Simulation summary

Calculations on 1T-HfS2 (P-3m1) (-0.5% biaxial strain parallel to (0001)) with DFT (LDA) (remark: without LO-TO splitting) yield a highest optical phonon frequency at Γ of 337 cm^-1. Measurements on unstrained HfS2 (P-3m1) find a highest zone-centre phonon of 338 cm⁻¹ (Raman at room temperature). Calculations on tetragonal perovskite TiBaO3 with DFT-PBEsol (remark: without LO-TO splitting) yield a highest optical phonon frequency at Γ of 524 cm^-1. In the lab, TiBaO3 (P4mm) shows a highest zone-centre phonon of 515 cm⁻¹ (single crystal, Raman).